[DFT-HSE06] cubic indium disilicate (space group Fd-3m): average volume per atom = 9.5 Å3/atom [measured: In2Si2O7 (C2/m): volume = 11.89 Å³/atom (300 K, diffraction)]